| crystal | symmetry | case | theory | remark | result | experiment |
|---|---|---|---|---|---|---|
| wurtzite gallium antimonide | - | starting prototype: wurtzite | DFT (PBE) | - | calculated band gap Eg 0.00 eV | GaSb (P63mc): band gap = 0.84 eV (nanostructure, monochromated valence EELS onset) |
| PbSnGeSe4 | - | ultrathin sheet | WC | - | density of states within about 0.2 eV of the Fermi energy 0.381 states/eV per atom | - |
| HfZrN | Pmn2_1, #31 | - | DFT (PBE) | - | DOS at EF 0.470 states/eV per atom | - |
| ordered Sn0.25Si0.75C | P-43m, #215 | [111] axis strained uniaxially by -0.8% | DFT (r2SCAN) | - | static dielectric constant 10.9 | - |
| In2GaN3 | Pm, #6 | [010] axis strained uniaxially by +1.2% | DFT (PBEsol) | - | length of lattice vector a 5.896 Å; unit-cell edge length b 3.439 Å; lattice parameter c 8.347 Å; density ρ 6.698 g/cc; mean distance to the closest neighbouring atom 2.037 Å; shortest Ga–neighbor distance in the first coordination shell 1.957 Å | - |
| Pb2ZrTiO6 (PZT 50/50) | P4mm, #99 | - | hybrid DFT (HSE06) | - | calculated band gap Eg 3.76 eV | - |
| W2CGe | P6_3/mmc, #194 | - | rVV10 | - | calculated band gap Eg 0.00 eV | - |
| Rb2PdTe2 | Immm, #71 | -1.5% equibiaxial strain in (001) | PET-OMat-S (machine-learned potential) | without LO-TO splitting | highest Γ-point phonon frequency 194 1/cm | - |
| Ti2TaMoSi4 | Pmm2 | - | DFT-LDA | - | density of states within about 0.2 eV of the Fermi energy 0.470 states/eV per atom | - |
| LaScGa2O6 | I-42m, #121 | - | r2SCAN+rVV10 | - | enthalpy of formation -2.89 eV per atom | - |
| LaMg2Al3 | P6/mmm, #191 | - | MACE-MPA-0 (machine-learned potential) | - | G_Hill 37.89 GPa; polycrystalline Young's modulus (Hill) 93.00 GPa; second-order elastic constant C11 102.0 GPa; second-order elastic constant C12 29.93 GPa; second-order elastic constant C13 30.42 GPa; second-order elastic constant C33 128.5 GPa | - |
| WSeTe | P63mc | - | r2SCAN+rVV10 | - | enthalpy of formation -0.32 eV per atom | - |
| BiSb3Se2Te4 | - | sheet, -0.8% uniaxial strain in its plane, at right angles to a shortest lattice vector | DFT (PBEsol) | - | length of lattice vector a 4.182 Å; unit-cell edge length b 7.182 Å; mean distance to the closest neighbouring atom 2.960 Å; separation of the outermost nuclei along the surface normal 7.114 Å; shortest Se–neighbor distance in the first coordination shell 2.979 Å; distance from selenium to the furthest atom in its first coordination sphere 3.033 Å | - |
| AsSbSeTe2 | - | ultrathin sheet | DFT (PBE) | doubtful: the gap is so narrow that the bands may be crossed or inverted | calculated Eg (direct) 0.557 eV | - |
| ordered Zn0.5Cd0.5Te | P-4m2, #115 | - | DFT (PBEsol) | - | mean atomic volume 31.8 Å³ per atom | - |
| Rb3Sb2Cl9 | P321, #150 | - | DFT (PBEsol) | - | lowest optical-branch frequency at the BZ center (negative for an imaginary mode) -30.98 1/cm; mean electronic dielectric constant ε∞ 3.577; orientationally averaged refractive index in the long-wavelength limit 1.891; birefringence Δn (ne − no) -0.008 | - |
| Ga4TeSeS2 | P3m1, #156 | [1-100] axis strained uniaxially by +1% | PBE+D3(BJ) | doubtful: the gap is so narrow that the bands may be crossed or inverted | calculated Eg (direct) 0.037 eV | - |
| Si4C3Ge | R3m | - | SevenNet-0 (machine-learned potential) | doubtful: it includes the strain energy of another functional's geometry | enthalpy of formation 0.02 eV per atom | - |
| AgCu2Sn | P-6m2, #187 | - | PET-OMat-S (machine-learned potential) | - | enthalpy of formation 0.22 eV per atom | - |
| CrF2 (chromium difluoride) | P2_1/c, #14 | +2.4% equibiaxial strain in (100) | CHGNet 0.3.0+D3(BJ) (machine-learned potential) | - | E_strain 1.192 meV per atom; mean in-plane stress (negative in compression) 0.187 GPa | - |
| Ni2CuSn | F-43m, #216 | 8 GPa | DFT (PBE) | - | mean atomic volume 12.9 Å³ per atom | Ni2CuSn (Fm-3m) at ambient pressure: volume = 13.05 Å³/atom (diffraction) |
| ordered W0.75Mo0.25S2 | Imm2, #44 | [100] axis strained uniaxially by -1% | MACE-MPA-0+D3(BJ) (machine-learned potential) | - | mean atomic volume 17.9 Å³ per atom | - |
| Ba2FeNbO6 (BFN) | P4/mmm, #123 | 7.5 GPa | DFT (PBEsol) | - | magnetic moment 0.30 μB per atom | - |
| CuTaS3 | Pnma | +1% biaxial strain in the (001) plane | DFT (PBEsol) | - | length of lattice vector a 9.484 Å; unit-cell edge length b 3.509 Å; lattice parameter c 11.60 Å; density ρ 5.861 g/cc; mean distance to the closest neighbouring atom 2.276 Å; shortest Ta–neighbor distance in the first coordination shell 2.299 Å | CuTaS3 (Pnma): a = 9.49, b = 3.53, c = 11.82 Å (diffraction, on the paper's own axes) |